In2GaAlSb4 in Pmm2, +2% biaxial strain in the (001) plane; PBEsol; energy relative to the unstrained cell: 4.884 meV/atom; mean in-plane stress, positive in tension: 1.190 GPa
Hf$_2$Mo$_3$N$_5$ in No. 166; PET-OMAD-S (machine-learned potential); bulk modulus: 286 GPa
In3GaSe4 in I422; PBEsol; volume: 25 Å³/atom
GeAs$_2$STe$_3$, isolated sheet; LDA; theoretical smallest direct gap: 0.227 eV
Sc2SeTe2 in R-3m; PBE+D3(BJ); density of states within about 0.2 eV of the Fermi level: 0.116 states/eV per atom
ZrSSe in No. 156, lattice fixed to that of SnSSe; PBE+D3(BJ) (remark: doubtful); static dielectric constant: 42
Ga2AlPAs2 in I-4m2, -2.4% biaxial strain in the (100) plane; PBEsol (remark: doubtful); static dielectric constant: 13
Cd$_2$Be$_3$S$_4$Te in No. 160; PET-OMat-S (machine-learned potential); volume: 20 Å³/atom
CuBi in P63/mmc, +3.6% uniaxial strain along [1-100]; PET-MAD-S 1.6 (machine-learned potential); energy relative to the unstrained cell: 5.999 meV/atom; uniaxial stress, positive in tension: 2.478 GPa
ordered PbGe$_{0.5}$Si$_{0.5}$ in No. 160; MACE-MPA-0 (machine-learned potential); volume: 29 Å³/atom
orthorhombic tridymite (silicon dioxide) in No. 20, +3% axial strain in the [010] direction; non-SCC DFTB (tight binding); volume: 14 Å³/atom [measured: unstrained SiO2 (C2221): volume 15.08 Å³/atom (diffraction)]
diamond-cubic Ge in Fd-3m; PBEsol0; theoretical smallest direct gap: 0.707 eV
NbMo in No. 65; PBE; lattice constant a: 3.228 Å; lattice constant b: 4.601 Å; lattice constant c: 4.525 Å; density: 9.331 g/cm³; mean distance to the nearest neighbour: 2.779 Å
PbHf$_2$W$_2$S$_6$ in No. 123; PBEsol; density: 8.845 g/cm³; mean distance to the nearest neighbour: 2.509 Å; lattice constant a: 4.786 Å; lattice constant c: 9.215 Å; mean distance from the Pb site to its 12 nearest neighbours: 3.294 Å
SrAg4CTe in R3m; r2SCAN+D4; density of states within about 0.2 eV of the Fermi level: 0.235 states/eV per atom
orthorhombic tungsten telluride; LDA (remark: doubtful: it includes the strain energy of another functional's geometry); formation energy: -0.1 eV/atom [measured: formation enthalpy -38 kJ/mol, or -0.131 eV/atom (single crystal, 298.15 K, fluorine combustion calorimetry)]